KNO₃ in R32, #155
functional: SevenNet-0 (machine-learned potential)
atomic volume: 18.2 Å3/atom
measured: KNO3 (R3m): volume = 15.53 Å³/atom (298 K, diffraction)

Ba₂Ir₂AgRhB₄ in C222, #21
functional: PET-OMat-S (machine-learned potential)
ΔEf: -0.23 eV atom⁻¹

Hf2InN in P63/mmc
functional: MS1
atomic volume: 16.5 Å3/atom

BaScAgS₂Se in Cmcm, #63
functional: HSE06
calculated band gap Eg: 1.96 eV

paramontroseite VO2 in Pnma
functional: r²SCAN+rVV10
D(E) averaged from about 0.4 eV below to about 0.4 eV above EF: 0.399 states/eV per atom
degree of spin polarisation around EF: 99.90 %
largest on-site spin moment: 0.909 μ_B

TiN, biaxially strained by +1.2% in the (111) plane
functional: GGA-PBEsol
in-plane ρ0 × λ (⊥ c): 6.092 10⁻¹⁶ Ω m²
bulk resistivity × MFP, c direction: 5.861 10⁻¹⁶ Ω m²
energy relative to the unstrained structure: 4.738 meV per atom
mean in-plane stress σ∥ (positive = tensile): 6.815 GPa

CuGaS2 in I-42d, on the lattice of CuInS2
functional: HSE06
calculated smallest direct gap: 1.556 eV
measured: unstrained CuGaS2 (chalcopyrite, I-42d): band gap = 2.5 eV (298 K, direct)

MgZn3S2SeTe in Pm
functional: PET-OMat-S (machine-learned potential)
arithmetic mean of the Voigt and Reuss shear moduli: 23.28 GPa
Hill Young's modulus EH: 60.90 GPa
largest normal-mode wavenumber at the simulation cell's Brillouin-zone center: 359.1 cm-1
energy relative to the composition-weighted average of Zn₄S₂SeTe and Mg₄S₂SeTe in their Pm forms: 36.53 meV per atom
νH: 0.308
polycrystalline P-wave velocity: 4.451 km/s

CrGa₂S₄ in P-3m1, #164, +1.5% (0001) biaxial strain, out-of-plane dimension fixed
functional: LDA
calculated band gap Eg: 0.00 eV

AlB₄N₃P₂ in Imm2, #44
functional: r²SCAN
effective mass of electrons: 0.40 m0

KLiAg₃NBr₂ in R3m, #160
functional: GGA-PBEsol
atomic volume: 21.1 Å3/atom

Ba₂IrO₄ in I4/mmm, #139
functional: TM
D(E) averaged from about 0.2 eV below to about 0.2 eV above EF: 0.541 states/eV per atom